Simulation summary

Compound; Symmetry; Functional; Volume [Å³/atom]; experiment
orthorhombic CoFeVO5; Pnma; r²SCAN+U; 12.0; -
tetragonal silver gallium sulfide; -; DFT-PBE; 22.1; volume 21.15 Å³/atom (diffraction)
delafossite copper indium oxide; R-3m; DFT-PBE; 14.2; volume 13.60 Å³/atom (diffraction)
triclinic lithium orthogermanate (Li4GeO4); P-1; DFT-r2SCAN; 9.1; Li4GeO4 (Cmcm): volume 9.60 Å³/atom (diffraction)
CaNbF7; Pmmn; DFT-HSE06; 15.4; -
Re3Cl13; P1; r²SCAN+rVV10; 24.3; -
tetragonal Y2CBr; I41/amd; DFT-r2SCAN; 20.6; -
monoclinic La3NiSb6; C2/m; DFT-r2SCAN; 28.8; -
famatinite (Cu3SbS4); -; DFT-r2SCAN; 19.4; volume 19.49 Å³/atom (diffraction)
monoclinic ZrIBr; P21/m; HSEsol; 30.5; -
CsCaCl3; P63/mmc; r²SCAN+rVV10; 31.3; -
tetragonal KMg4Ge2Sb; P4/mmm; DFT-r2SCAN; 24.9; -
La13Sm3Mg4Cu4; R3m; DFT-PBEsol; 29.3; -
monoclinic KBeSbF6; P21; DFT-r2SCAN; 15.8; -
monoclinic Gd2Y4O9; C2/m; DFT-PBE; 14.2; -
monoclinic Na3Bi3O8; Pm; DFT-r2SCAN; 14.2; -